Calculated properties

Sr<sub>2</sub>MnRuO<sub>6</sub>(112) surface (space group I4/m) / r²SCAN / work function φ: 4.95 eV
ZnTi4N3 (space group P63/mmc) / r²SCAN / percentage of the positive CTE contribution offset by negative-Grüneisen modes at 300 K (r2SCAN): 0.00 % / r2SCAN full-QHA average linear CTE at 300 K: 8.1 ×10⁻⁶ K⁻¹
pyrochlore La<sub>2</sub>Hf<sub>2</sub>O<sub>7</sub> (space group Fd-3m) / r2SCAN+rVV10 / r2SCAN full-QHA average linear CTE at 300 K: 8.6 ×10⁻⁶ K⁻¹ / percentage of the positive CTE contribution offset by negative-Grüneisen modes at 300 K (r2SCAN): 0.00 % [experimental value: linear thermal expansion coefficient = 8.76 10⁻⁶/K]
Mg<sub>8</sub>ZnN<sub>6</sub> (space group P6<sub>3</sub>/mcm) / HSE / maximum directional lattice thermal conductivity κ<sub>lat</sub> at T = 300 K (BTE with HSE06 force constants): 9.59 W/(m·K)
HgGa<sub>4</sub>As<sub>4</sub>Se (space group R3m) / r2SCAN+rVV10, harmonic / r2SCAN wavenumber of the lowest Γ-point optical phonon (negative when imaginary): 22 cm^-1 / highest optical phonon frequency at the Gamma point calculated with r2SCAN without LO/TO splitting: 277 cm^-1 / lowest cell-doubling phonon frequency (r2SCAN, negative if imaginary): 10 cm^-1 / frequency of the leading phonon instability in r²SCAN (negative, 0 if no mode is unstable): 0 cm^-1 / maximum phonon energy ħω_max (r²SCAN): 284 cm^-1 / ⟨ω<sub>ph</sub>⟩ (r2SCAN): 166 cm^-1
La3SbN2 (space group Pmmn) / r²SCAN / logarithmic average phonon frequency ω<sub>log</sub> at 0.1 holes per atom in r2SCAN: 8.9 meV
NiInCr<sub>4</sub>Se<sub>8</sub> (space group F-43m) / r²SCAN / bulk modulus B: 73 GPa
Ti<sub>4</sub>TaC<sub>4</sub> (space group C2/m) / r²SCAN / bulk modulus B: 222 GPa
K<sub>4</sub>MgMo<sub>3</sub>O<sub>12</sub> (space group P-1) / r²SCAN / total magnetic moment per atom: 0.00 μB per atom
Hf<sub>3</sub>PtN (space group Pnma), temperature: 300 / r²SCAN / four-phonon scattering fraction for heat-carrying modes at 300 K from the Boltzmann transport equation with r2SCAN: 3.4 % / Λ<sub>50</sub> at 300 K (phonon BTE, r2SCAN): 30.0 nm
Ca<sub>2</sub>In<sub>5</sub>Bi (space group Pbam) / r2SCAN, intrinsic part, bands filled at 300 K / unconventional spin Hall conductivity (r²SCAN, spin polarisation along the spin flow): 226 ħ/e S/cm / spin Hall conductivity (r2SCAN): 987 ħ/e S/cm
Sr<sub>2</sub>SnO<sub>4</sub> (space group Cmce) / r2SCAN+rVV10 / total magnetic moment per atom: 0.00 μB per atom
YInO3 (space group Ibca) / r²SCAN / volume per atom: 14.1 A^3/atom [experimental value: YInO3 (P63cm): volume = 13.86 Å³/atom (diffraction)]
Ti<sub>6</sub>Ga<sub>2</sub>C (space group P4/mmm) / r2SCAN, from the optical spectrum / ω<sub>p</sub>,intra: 2.66 eV
pyrite-type GeN<sub>2</sub> / DD-RSH-CAM with spin-orbit coupling / calculated electronic band gap: 4.09 eV
Li<sub>2</sub>BaMg(PO<sub>4</sub>)<sub>2</sub> (space group P-3) / Slack's formula on r2SCAN's elastic constants / phonon thermal conductivity at T = 300 K (Slack model): 10.18 W/(m·K)